Relaxed structures from a DFT study of interstitial P in MoO3 (Pnma)

They can include metastable forms and reference structures, such as a clean host or a free molecule. Learned potentials proposed many of the starting structures, and made any amorphous part.

A periodic cell (Mo32O96P, charge +1), relaxed in DD-RSH-CAM:
129
Lattice="0 7.3568 -7.8071 0 -7.3568 -7.8071 -13.7642 0 0" pbc="T T T"
O -5.915 -0.901 -13.733
O -1.223 -0.92 -13.723
O -3.823 0.875 -13.683
O -9.935 -0.935 -13.555
O -12.571 0.922 -13.595
O -7.731 0.951 -13.628
Mo -5.433 0.831 -13.477
Mo -8.314 -0.936 -13.415
Mo -1.391 -0.922 -12.033
Mo -1.391 2.759 -12.035
O -5.668 -2.812 -11.795
O -3.015 -0.927 -11.812
O -3.016 2.759 -11.824
O -0.887 -2.758 -11.725
O -12.9 -0.92 -11.694
O -8.077 -0.898 -11.698
O -0.892 0.918 -11.726
O -5.637 0.963 -11.75
O -12.913 2.759 -11.691
O -8.155 2.759 -11.651
O -10.768 -2.776 -11.591
O -10.771 0.941 -11.597
Mo -12.389 -2.759 -11.383
Mo -12.391 0.921 -11.385
Mo -5.476 -2.676 -10.085
Mo -8.334 -4.598 -9.998
O -3.863 -2.74 -9.875
O -1.221 -4.598 -9.821
O -7.734 -2.763 -9.812
O -5.925 -0.942 -9.782
O -1.219 -0.921 -9.821
O -3.81 0.953 -9.815
O -5.917 2.759 -9.76
O -1.22 2.759 -9.822
O -3.811 4.565 -9.815
O -9.92 -4.598 -9.664
O -12.573 -2.758 -9.693
O -9.921 -0.914 -9.67
O -12.575 0.918 -9.695
O -7.754 0.898 -9.721
Mo -5.426 0.959 -9.73
O -12.575 4.6 -9.695
O -7.754 4.619 -9.721
Mo -5.426 4.559 -9.727
O -6.021 -4.598 -9.598
O -9.988 2.759 -9.644
Mo -8.373 2.759 -9.586
Mo -8.302 -0.912 -9.506
Mo -1.394 -4.598 -8.132
Mo -1.396 -0.922 -8.132
Mo -1.386 2.759 -8.132
Mo -1.396 6.44 -8.132
O -3.017 -4.598 -7.912
O -3.019 -0.922 -7.916
O -5.628 0.913 -7.875
O -3.008 2.759 -7.908
O -5.627 4.604 -7.874
O -3.019 6.44 -7.916
O -0.893 -6.436 -7.821
O -5.633 -6.029 -7.832
O -12.905 -4.598 -7.789
O -7.742 -4.598 -7.835
P -6.214 -4.598 -7.833
O -5.633 -3.167 -7.833
O -0.893 -2.759 -7.821
O -8.088 -0.983 -7.791
O -12.913 -0.921 -7.786
O -0.89 0.918 -7.822
O -12.904 2.759 -7.788
O -8.141 2.758 -7.797
O -0.89 4.599 -7.822
O -12.913 6.439 -7.786
O -8.088 6.5 -7.79
O -10.773 -6.444 -7.693
O -10.773 -2.752 -7.693
O -10.777 0.897 -7.7
O -10.777 4.62 -7.7
Mo -12.391 -6.438 -7.479
Mo -12.391 -2.758 -7.479
Mo -12.395 0.915 -7.479
Mo -12.395 4.602 -7.479
O -6.009 -4.598 -6.084
Mo -5.455 0.955 -6.073
Mo -5.454 4.562 -6.071
O -5.961 2.758 -5.982
O -1.216 -4.598 -5.917
O -3.823 -2.714 -5.876
O -5.916 -0.939 -5.926
O -1.223 -0.918 -5.915
O -7.756 0.868 -5.873
O -3.84 0.953 -5.941
O -10.002 2.759 -5.864
Mo -8.39 2.759 -5.927
O -1.215 2.759 -5.915
O -7.756 4.649 -5.873
O -3.839 4.564 -5.939
O -9.908 -4.598 -5.848
O -12.571 -2.761 -5.788
O -7.731 -2.79 -5.821
O -12.57 0.919 -5.788
O -12.57 4.599 -5.788
Mo -5.434 -2.67 -5.668
O -9.935 -0.904 -5.748
Mo -8.309 -4.598 -5.568
Mo -8.314 -0.903 -5.608
Mo -1.391 -0.917 -4.226
Mo -1.389 2.759 -4.226
O -3.015 -0.911 -4.005
O -5.668 0.972 -3.989
O -3.012 2.759 -4.007
O -5.638 -2.802 -3.942
O -0.892 -2.757 -3.919
O -12.9 -0.919 -3.886
O -8.077 -0.941 -3.891
O -0.887 0.919 -3.917
O -12.907 2.759 -3.882
O -8.188 2.758 -3.932
O -10.771 -2.78 -3.789
O -10.768 0.937 -3.784
Mo -12.391 -2.76 -3.578
Mo -12.389 0.92 -3.576
Mo -5.476 0.836 -2.279
O -3.864 0.9 -2.067
O -5.926 -0.897 -1.974
O -1.219 -0.918 -2.014
O -7.734 0.924 -2.004
O -9.921 -0.925 -1.863
O -12.572 0.919 -1.886
Mo -8.303 -0.927 -1.699

A periodic cell (Mo32O96P, charge +1), relaxed in DD-RSH-CAM with forces of up to 0.18 eV/Å left:
129
Lattice="0 7.3568 -7.8071 0 -7.3568 -7.8071 -13.7642 0 0" pbc="T T T"
O -5.917 -0.913 -13.723
O -1.218 -0.921 -13.722
O -3.818 0.874 -13.696
O -12.571 0.922 -13.596
O -7.73 0.941 -13.639
O -9.94 -0.928 -13.538
Mo -5.43 0.83 -13.495
Mo -8.319 -0.934 -13.397
Mo -1.389 -0.921 -12.033
Mo -1.388 2.759 -12.036
O -5.681 -2.798 -11.786
O -3.013 -0.925 -11.816
O -5.635 0.972 -11.782
O -3.014 2.759 -11.828
O -0.888 -2.758 -11.725
O -12.899 -0.92 -11.693
O -8.07 -0.918 -11.697
O -0.888 0.919 -11.726
O -12.908 2.759 -11.693
O -8.155 2.758 -11.686
O -10.767 -2.774 -11.587
O -10.767 0.938 -11.603
Mo -12.389 -2.759 -11.384
Mo -12.386 0.921 -11.386
Mo -5.467 -2.674 -10.078
Mo -8.337 -4.598 -9.999
O -3.852 -2.739 -9.881
O -1.219 -4.598 -9.822
O -7.735 -2.776 -9.797
O -1.221 -0.92 -9.821
O -3.815 0.944 -9.831
Mo -5.431 0.961 -9.767
O -5.997 2.76 -9.781
O -1.22 2.759 -9.821
Mo -5.432 4.557 -9.759
O -3.816 4.573 -9.83
O -9.924 -4.598 -9.656
O -12.575 -2.758 -9.694
O -5.927 -0.967 -9.731
O -9.919 -0.913 -9.656
O -12.569 0.919 -9.696
O -7.744 0.853 -9.726
O -9.979 2.76 -9.674
O -12.568 4.599 -9.696
O -7.744 4.665 -9.726
O -6.021 -4.598 -9.594
Mo -8.364 2.759 -9.642
Mo -8.301 -0.916 -9.472
Mo -1.392 -4.598 -8.133
Mo -1.395 -0.921 -8.131
Mo -1.387 2.759 -8.131
Mo -1.395 6.438 -8.131
O -3.015 -4.598 -7.912
O -3.018 -0.916 -7.912
O -3.01 2.759 -7.905
O -3.018 6.433 -7.912
O -0.894 -6.437 -7.822
O -5.623 -6.026 -7.841
O -12.905 -4.598 -7.791
O -7.737 -4.598 -7.824
P -6.208 -4.597 -7.842
O -5.623 -3.169 -7.843
O -0.893 -2.759 -7.822
O -8.094 -1.003 -7.767
O -12.914 -0.92 -7.788
O -5.629 0.944 -7.833
O -0.889 0.92 -7.822
O -12.901 2.759 -7.789
O -8.095 2.759 -7.798
O -5.628 4.573 -7.831
O -0.889 4.598 -7.822
O -12.914 6.438 -7.787
O -8.094 6.521 -7.767
O -10.774 -6.448 -7.694
O -10.774 -2.748 -7.694
O -10.775 0.893 -7.7
O -10.775 4.625 -7.699
Mo -12.392 -6.438 -7.48
Mo -12.392 -2.757 -7.481
Mo -12.392 0.916 -7.481
Mo -12.392 4.601 -7.481
O -6.004 -4.597 -6.093
Mo -5.468 0.958 -6.091
Mo -5.466 4.56 -6.086
Mo -8.4 2.759 -5.97
O -9.907 -4.598 -5.884
O -1.213 -4.598 -5.917
O -3.82 -2.714 -5.887
O -5.919 -0.926 -5.915
O -1.218 -0.919 -5.915
O -7.755 0.861 -5.897
O -3.854 0.949 -5.917
O -10.013 2.757 -5.875
O -5.985 2.758 -5.881
O -1.215 2.759 -5.916
O -3.852 4.569 -5.917
O -7.754 4.657 -5.897
O -12.571 -2.761 -5.789
O -7.73 -2.78 -5.831
O -12.568 0.919 -5.788
O -12.568 4.599 -5.788
Mo -5.431 -2.669 -5.684
O -9.941 -0.911 -5.731
Mo -8.309 -4.598 -5.596
Mo -8.319 -0.906 -5.59
Mo -1.389 -0.919 -4.226
Mo -1.39 2.759 -4.226
O -5.636 -2.81 -3.973
O -3.013 -0.914 -4.009
O -5.682 0.958 -3.978
O -3.012 2.759 -4.009
O -0.888 -2.758 -3.919
O -12.899 -0.92 -3.886
O -8.071 -0.921 -3.889
O -0.888 0.919 -3.917
O -12.905 2.759 -3.883
O -8.196 2.759 -3.909
O -10.767 -2.777 -3.796
O -10.767 0.935 -3.78
Mo -12.386 -2.76 -3.579
Mo -12.389 0.92 -3.577
Mo -5.468 0.834 -2.272
O -3.853 0.9 -2.074
O -1.221 -0.919 -2.014
O -7.736 0.937 -1.989
O -5.929 -0.873 -1.921
O -12.575 0.919 -1.887
O -9.919 -0.926 -1.848
Mo -8.301 -0.924 -1.664

A periodic cell (Mo32O96P, net moment 1 μB), relaxed in DD-RSH-CAM with forces of up to 0.28 eV/Å left:
129
Lattice="0 7.3568 -7.8071 0 -7.3568 -7.8071 -13.7642 0 0" pbc="T T T"
O -1.217 -0.921 -13.724
O -3.787 0.872 -13.663
O -5.981 -0.981 -13.623
O -9.923 -0.9 -13.555
O -12.567 0.922 -13.596
O -7.731 0.941 -13.623
Mo -5.401 0.843 -13.516
Mo -8.301 -0.934 -13.371
Mo -1.386 -0.921 -12.032
Mo -1.387 2.761 -12.035
O -3.005 -0.935 -11.805
O -3.009 2.771 -11.829
O -5.682 -2.848 -11.746
O -0.878 -2.759 -11.725
O -12.891 -0.919 -11.695
O -8.106 -0.924 -11.662
O -5.66 0.891 -11.662
O -0.887 0.92 -11.727
O -12.901 2.76 -11.693
O -8.163 2.76 -11.679
O -10.761 -2.774 -11.591
O -10.766 0.936 -11.6
Mo -12.381 -2.758 -11.386
Mo -12.383 0.922 -11.387
Mo -5.465 -2.678 -10.06
Mo -8.332 -4.598 -9.995
O -3.844 -2.734 -9.873
O -1.211 -4.599 -9.821
O -7.748 -2.784 -9.785
O -1.205 -0.918 -9.823
Mo -5.438 0.967 -9.798
O -3.813 0.97 -9.808
O -6.023 2.752 -9.807
O -1.209 2.761 -9.824
Mo -5.418 4.562 -9.79
O -3.798 4.573 -9.844
O -12.568 -2.759 -9.695
O -5.944 -0.963 -9.73
O -12.569 0.919 -9.696
O -7.795 0.85 -9.702
O -9.992 2.767 -9.69
O -12.566 4.602 -9.696
O -7.755 4.665 -9.721
O -9.92 -4.602 -9.644
O -6.029 -4.604 -9.59
O -9.939 -0.929 -9.642
Mo -8.371 2.761 -9.63
Mo -8.317 -0.915 -9.468
Mo -1.39 -4.597 -8.131
Mo -1.389 -0.918 -8.133
Mo -1.383 2.762 -8.132
Mo -1.394 6.439 -8.131
O -3.011 -4.598 -7.914
O -3.009 -0.918 -7.922
O -5.65 0.951 -7.926
O -3.001 2.774 -7.912
O -5.637 4.611 -7.858
O -3.015 6.437 -7.919
O -0.89 -6.436 -7.82
O -5.621 -6.042 -7.84
O -12.901 -4.598 -7.791
O -7.74 -4.611 -7.827
P -6.209 -4.611 -7.828
O -5.629 -3.177 -7.847
O -0.887 -2.759 -7.823
O -8.107 -1.015 -7.76
O -12.902 -0.92 -7.788
O -0.883 0.922 -7.822
O -12.891 2.761 -7.79
O -8.13 2.765 -7.791
O -0.882 4.602 -7.823
O -12.905 6.44 -7.788
O -8.08 6.519 -7.766
O -10.77 -6.442 -7.696
O -10.77 -2.757 -7.691
O -10.77 0.897 -7.699
O -10.768 4.624 -7.697
Mo -12.386 -6.438 -7.481
Mo -12.387 -2.758 -7.481
Mo -12.385 0.918 -7.481
Mo -12.384 4.603 -7.481
O -6.013 -4.588 -6.089
Mo -5.466 0.974 -6.096
Mo -5.489 4.581 -6.105
O -5.934 -0.946 -5.974
O -3.848 0.963 -5.955
Mo -8.394 2.754 -5.963
O -9.904 -4.606 -5.877
O -1.206 -4.596 -5.918
O -3.817 -2.692 -5.911
O -1.209 -0.917 -5.918
O -7.768 0.855 -5.892
O -10.013 2.747 -5.855
O -6.038 2.799 -5.935
O -1.206 2.761 -5.919
O -7.808 4.649 -5.875
O -3.87 4.568 -5.921
O -12.569 -2.76 -5.789
O -7.738 -2.784 -5.83
O -12.563 0.92 -5.789
O -12.563 4.6 -5.788
Mo -5.434 -2.659 -5.704
O -9.939 -0.921 -5.735
Mo -8.303 -4.606 -5.585
Mo -8.314 -0.91 -5.593
Mo -1.385 -0.916 -4.228
Mo -1.385 2.76 -4.228
O -5.638 -2.796 -3.982
O -3.006 -0.909 -4.014
O -5.672 0.975 -3.984
O -3.004 2.76 -4.01
O -0.883 -2.755 -3.919
O -12.891 -0.918 -3.888
O -8.07 -0.925 -3.888
O -0.879 0.92 -3.919
O -12.896 2.759 -3.885
O -8.199 2.751 -3.908
O -10.765 -2.772 -3.796
O -10.761 0.933 -3.779
Mo -12.382 -2.758 -3.579
Mo -12.381 0.92 -3.578
Mo -5.466 0.84 -2.283
O -3.848 0.902 -2.083
O -5.932 -0.873 -1.959
O -1.211 -0.916 -2.014
O -7.735 0.938 -1.99
O -12.571 0.92 -1.887
O -9.912 -0.917 -1.844
Mo -8.29 -0.926 -1.662

A periodic cell (Mo32O96P, charge -1), relaxed in DD-RSH-CAM with forces of up to 0.16 eV/Å left:
129
Lattice="0 7.3568 -7.8071 0 -7.3568 -7.8071 -13.7642 0 0" pbc="T T T"
O -5.985 -1.004 -13.657
O -1.206 -0.924 -13.728
O -3.777 0.846 -13.715
O -9.922 -0.883 -13.572
O -12.565 0.922 -13.596
O -7.711 0.945 -13.608
Mo -5.393 0.836 -13.541
Mo -8.296 -0.93 -13.391
Mo -1.383 -0.923 -12.035
Mo -1.387 2.759 -12.037
O -2.999 -0.936 -11.816
O -3.005 2.759 -11.834
O -5.705 -2.857 -11.746
O -0.871 -2.759 -11.726
O -12.883 -0.92 -11.696
O -8.108 -0.906 -11.666
O -5.596 0.9 -11.716
O -0.881 0.919 -11.728
O -12.891 2.759 -11.696
O -8.123 2.758 -11.658
O -10.755 -2.763 -11.591
O -10.76 0.932 -11.601
Mo -12.373 -2.758 -11.387
Mo -12.376 0.921 -11.389
Mo -5.471 -2.676 -10.059
Mo -8.342 -4.598 -9.985
O -3.843 -2.728 -9.89
Mo -5.425 0.957 -9.89
Mo -5.425 4.56 -9.89
O -1.2 -4.598 -9.823
O -7.769 -2.774 -9.791
O -5.947 -0.956 -9.765
O -1.2 -0.921 -9.823
O -3.799 0.969 -9.82
O -6.079 2.759 -9.796
O -1.208 2.759 -9.825
O -3.799 4.549 -9.82
O -12.562 -2.76 -9.696
O -12.562 0.919 -9.696
O -7.789 0.872 -9.696
O -9.936 2.759 -9.718
O -12.562 4.598 -9.696
O -7.788 4.646 -9.696
O -9.931 -4.598 -9.625
O -6.055 -4.598 -9.586
O -9.937 -0.923 -9.639
Mo -8.312 2.759 -9.581
Mo -8.31 -0.918 -9.487
Mo -1.388 -4.598 -8.133
Mo -1.389 -0.919 -8.132
Mo -1.38 2.759 -8.132
Mo -1.389 6.436 -8.132
O -5.639 -6.041 -7.862
O -3.007 -4.598 -7.925
O -5.639 -3.155 -7.862
O -3.007 -0.91 -7.926
O -5.671 0.95 -7.867
O -2.994 2.759 -7.905
O -5.672 4.568 -7.867
O -3.007 6.428 -7.926
O -0.885 -6.437 -7.822
O -12.894 -4.598 -7.792
O -7.746 -4.598 -7.816
P -6.213 -4.598 -7.831
O -0.885 -2.759 -7.822
O -8.089 -0.991 -7.767
O -12.89 -0.922 -7.792
O -0.875 0.919 -7.823
O -12.884 2.759 -7.791
O -8.193 2.757 -7.776
O -0.875 4.599 -7.823
O -12.89 6.439 -7.792
O -8.089 6.509 -7.767
O -10.766 -6.431 -7.692
O -10.765 -2.764 -7.692
O -10.763 0.907 -7.704
O -10.763 4.611 -7.704
Mo -12.38 -6.437 -7.482
Mo -12.38 -2.759 -7.482
Mo -12.377 0.916 -7.484
Mo -12.377 4.601 -7.484
O -5.999 -4.598 -6.117
Mo -5.517 0.948 -6.125
Mo -5.517 4.57 -6.125
O -9.872 -4.598 -5.853
O -1.201 -4.598 -5.921
O -3.777 -2.685 -5.908
O -1.206 -0.915 -5.92
O -5.984 -0.836 -5.85
O -7.839 0.88 -5.856
O -3.894 0.967 -5.929
Mo -8.416 2.76 -5.923
O -6.102 2.759 -5.909
O -1.198 2.759 -5.92
O -7.839 4.638 -5.856
O -3.894 4.551 -5.929
O -12.565 -2.761 -5.788
O -7.711 -2.785 -5.801
O -9.922 -0.956 -5.765
O -12.555 0.915 -5.79
O -10.04 2.759 -5.836
O -12.555 4.602 -5.79
Mo -5.393 -2.675 -5.734
Mo -8.265 -4.598 -5.567
Mo -8.296 -0.909 -5.584
Mo -1.383 -0.916 -4.228
Mo -1.381 2.759 -4.228
O -2.999 -0.904 -4.008
O -2.996 2.759 -4.012
O -0.88 -2.758 -3.92
O -5.596 -2.739 -3.909
O -12.883 -0.92 -3.889
O -8.108 -0.933 -3.859
O -0.871 0.92 -3.918
O -5.705 1.018 -3.939
O -12.882 2.759 -3.889
O -8.238 2.758 -3.912
O -10.76 -2.771 -3.794
O -10.755 0.924 -3.784
Mo -12.376 -2.76 -3.582
Mo -12.373 0.919 -3.58
Mo -5.471 0.837 -2.252
O -3.843 0.889 -2.083
O -5.947 -0.883 -1.958
O -1.2 -0.918 -2.016
O -7.769 0.935 -1.984
O -12.562 0.921 -1.889
O -9.937 -0.916 -1.832
Mo -8.31 -0.921 -1.679

A periodic cell (Mo32O96P, charge -2, net moment 1 μB), relaxed in DD-RSH-CAM with forces of up to 0.12 eV/Å left:
129
Lattice="0 7.3568 -7.8071 0 -7.3568 -7.8071 -13.7642 0 0" pbc="T T T"
Mo -5.437 0.884 -13.926
O -12.569 0.878 -13.763
O -3.814 0.935 -13.793
O -6.014 -0.984 -13.685
O -1.212 -0.938 -13.737
O -9.892 -0.875 -13.585
O -7.724 0.931 -13.605
Mo -8.272 -0.938 -13.347
Mo -1.383 -0.929 -12.044
Mo -1.384 2.757 -12.045
O -2.999 -0.894 -11.821
O -0.869 0.921 -11.757
O -5.658 0.959 -11.791
O -12.91 2.755 -11.754
O -3.001 2.755 -11.826
O -0.897 -2.747 -11.705
O -12.898 -0.912 -11.712
O -10.774 0.946 -11.709
O -8.163 2.763 -11.681
O -10.734 -2.773 -11.552
O -5.679 -2.751 -11.609
O -8.121 -0.905 -11.64
Mo -12.356 -2.761 -11.365
Mo -12.385 0.918 -11.437
Mo -5.514 0.943 -10.075
Mo -5.516 4.581 -10.072
Mo -8.091 -4.592 -9.999
Mo -5.403 -2.714 -9.888
O -1.233 -4.584 -9.8
O -7.763 -2.754 -9.77
O -3.766 -2.76 -9.822
O -5.978 -0.851 -9.772
O -1.209 -0.879 -9.818
O -3.893 0.97 -9.85
O -1.215 2.743 -9.824
O -6.083 2.762 -9.808
O -3.894 4.548 -9.849
O -6.101 -4.594 -9.738
O -12.541 -2.665 -9.663
O -7.774 0.879 -9.708
O -12.511 0.953 -9.743
O -10 2.74 -9.716
O -7.782 4.643 -9.707
O -9.906 -0.919 -9.612
Mo -8.379 2.759 -9.601
O -12.528 4.484 -9.645
O -9.797 -4.57 -9.511
Mo -8.276 -0.909 -9.438
Mo -1.385 -4.608 -8.117
Mo -1.381 -0.862 -8.128
Mo -1.407 2.752 -8.13
Mo -1.389 6.371 -8.121
O -5.673 -6.494 -7.957
O -5.665 -2.693 -7.957
O -2.999 -4.577 -7.871
O -2.996 -0.882 -7.901
O -3.023 2.739 -7.914
O -3.007 6.389 -7.911
O -0.869 -6.476 -7.834
O -10.62 -5.93 -7.767
O -13.012 -4.555 -7.811
P -9.905 -4.586 -7.765
O -8.358 -4.571 -7.769
O -10.677 -3.259 -7.764
O -0.828 -2.713 -7.809
O -12.875 -0.822 -7.813
O -0.889 0.938 -7.791
O -5.669 1.011 -7.814
O -12.903 2.736 -7.763
O -8.172 2.761 -7.765
O -5.671 4.511 -7.814
O -0.918 4.554 -7.789
O -12.889 6.294 -7.797
Mo -12.526 -6.426 -7.671
O -8.084 -0.973 -7.74
O -10.727 0.94 -7.677
O -8.076 6.496 -7.737
O -10.719 4.572 -7.641
Mo -12.548 -2.764 -7.482
Mo -12.341 0.933 -7.449
Mo -12.339 4.572 -7.435
Mo -5.437 -2.714 -6.117
Mo -5.523 0.949 -6.111
Mo -5.522 4.574 -6.111
O -9.783 -4.575 -6.02
O -6.141 -4.593 -6.047
O -3.815 -2.76 -5.973
O -1.21 -4.59 -5.934
O -1.166 -0.913 -5.912
O -6.02 -0.847 -5.876
O -3.898 0.961 -5.891
O -1.19 2.749 -5.906
Mo -8.395 2.761 -5.941
O -3.897 4.551 -5.893
O -7.714 -2.756 -5.789
O -12.517 -2.681 -5.818
O -9.894 -0.976 -5.778
O -7.825 0.881 -5.843
O -10.013 2.751 -5.769
O -6.105 2.761 -5.77
O -7.82 4.64 -5.843
O -12.51 0.923 -5.731
O -12.545 4.556 -5.732
Mo -8.065 -4.593 -5.569
Mo -8.272 -0.897 -5.534
Mo -1.348 -0.911 -4.216
Mo -1.361 2.754 -4.215
O -5.66 -2.79 -3.98
O -2.966 -0.932 -4.008
O -2.975 2.746 -4
O -0.865 -2.777 -3.927
O -0.861 0.914 -3.898
O -8.2 2.765 -3.877
O -10.772 -2.79 -3.797
O -12.895 -0.984 -3.79
O -8.128 -0.922 -3.827
O -5.684 0.918 -3.799
O -12.895 2.807 -3.769
O -10.667 0.936 -3.732
Mo -12.287 0.911 -3.64
Mo -12.386 -2.775 -3.525
Mo -5.406 0.882 -2.078
O -5.982 -0.981 -1.962
O -1.211 -0.974 -2.002
O -7.779 0.93 -1.954
O -3.769 0.928 -2.012
O -9.911 -0.922 -1.785
O -12.553 0.886 -1.785
Mo -8.281 -0.925 -1.626

A periodic cell (Mo32O96P, charge -3), relaxed in DD-RSH-CAM with forces of up to 0.15 eV/Å left:
129
Lattice="0 7.3568 -7.8071 0 -7.3568 -7.8071 -13.7642 0 0" pbc="T T T"
O -5.992 -1.002 -13.653
O -1.218 -0.927 -13.711
O -3.79 0.849 -13.71
O -9.925 -0.885 -13.581
O -12.544 0.921 -13.608
O -7.724 0.946 -13.612
Mo -5.398 0.837 -13.533
Mo -8.304 -0.93 -13.4
Mo -1.394 2.759 -11.967
Mo -1.393 -0.922 -11.944
O -0.825 -2.762 -11.77
O -3.022 -0.931 -11.797
O -0.836 0.921 -11.785
O -3.024 2.759 -11.827
O -5.715 -2.857 -11.749
O -12.85 -0.92 -11.694
O -8.112 -0.909 -11.671
O -5.61 0.903 -11.708
O -12.862 2.759 -11.697
O -8.128 2.759 -11.662
O -10.752 -2.765 -11.617
O -10.758 0.936 -11.629
Mo -12.378 -2.758 -11.395
Mo -12.382 0.921 -11.4
Mo -5.474 -2.675 -10.057
Mo -8.348 -4.598 -9.997
O -3.853 -2.725 -9.888
Mo -5.425 0.959 -9.878
Mo -5.425 4.559 -9.878
O -1.209 -4.598 -9.807
O -7.778 -2.778 -9.794
O -5.954 -0.955 -9.765
O -1.213 -0.916 -9.808
O -3.806 0.972 -9.816
O -6.085 2.759 -9.788
O -1.221 2.759 -9.819
O -3.806 4.545 -9.816
O -12.54 -2.759 -9.705
O -12.542 0.921 -9.71
O -7.804 0.87 -9.7
O -9.943 2.759 -9.724
O -12.542 4.597 -9.709
O -7.804 4.648 -9.7
O -9.934 -4.598 -9.638
O -6.06 -4.598 -9.586
O -9.94 -0.924 -9.649
Mo -8.322 2.759 -9.6
Mo -8.318 -0.917 -9.495
Mo -1.383 2.759 -8.063
Mo -1.399 -4.598 -8.049
Mo -1.399 -0.919 -8.041
Mo -1.399 6.437 -8.041
O -0.841 -6.437 -7.873
O -5.65 -6.042 -7.864
O -3.031 -4.598 -7.912
O -5.65 -3.154 -7.864
O -0.841 -2.759 -7.874
O -3.029 -0.912 -7.906
O -5.683 0.946 -7.862
O -0.828 0.924 -7.874
O -3.008 2.759 -7.889
O -5.683 4.572 -7.863
O -0.828 4.593 -7.874
O -3.029 6.429 -7.906
O -12.86 -4.598 -7.792
O -7.75 -4.598 -7.816
P -6.217 -4.598 -7.831
O -8.093 -0.993 -7.771
O -12.858 -0.921 -7.79
O -12.854 2.759 -7.789
O -8.193 2.758 -7.785
O -12.858 6.438 -7.79
O -8.093 6.511 -7.772
O -10.763 -6.431 -7.719
O -10.763 -2.765 -7.719
O -10.761 0.909 -7.731
O -10.761 4.608 -7.731
Mo -12.386 -6.437 -7.493
Mo -12.386 -2.759 -7.493
Mo -12.383 0.916 -7.493
Mo -12.383 4.601 -7.493
O -6.005 -4.598 -6.118
Mo -5.516 0.947 -6.115
Mo -5.516 4.57 -6.115
O -9.877 -4.598 -5.863
O -1.213 -4.598 -5.921
O -3.79 -2.688 -5.903
O -1.218 -0.912 -5.904
O -7.851 0.882 -5.863
O -3.899 0.964 -5.925
Mo -8.42 2.759 -5.942
O -6.104 2.759 -5.911
O -1.207 2.759 -5.899
O -7.85 4.636 -5.863
O -3.899 4.554 -5.925
O -12.544 -2.76 -5.801
O -7.724 -2.785 -5.805
O -9.926 -0.954 -5.774
O -5.992 -0.837 -5.845
O -12.533 0.916 -5.801
O -10.039 2.759 -5.85
O -12.533 4.601 -5.801
Mo -5.398 -2.676 -5.726
Mo -8.275 -4.598 -5.575
Mo -8.304 -0.908 -5.593
Mo -1.393 -0.918 -4.136
Mo -1.387 2.759 -4.147
O -0.836 -2.761 -3.977
O -3.022 -0.908 -3.99
O -0.825 0.923 -3.963
O -3.015 2.759 -3.992
O -5.61 -2.741 -3.9
O -12.85 -0.92 -3.886
O -8.112 -0.93 -3.864
O -5.715 1.018 -3.942
O -12.848 2.759 -3.885
O -8.236 2.759 -3.923
O -10.758 -2.775 -3.822
O -10.752 0.926 -3.809
Mo -12.382 -2.76 -3.593
Mo -12.378 0.918 -3.588
Mo -5.474 0.836 -2.25
O -3.853 0.886 -2.081
O -5.954 -0.884 -1.958
O -1.213 -0.923 -2.001
O -7.778 0.939 -1.987
O -12.54 0.919 -1.898
O -9.941 -0.915 -1.842
Mo -8.318 -0.922 -1.688
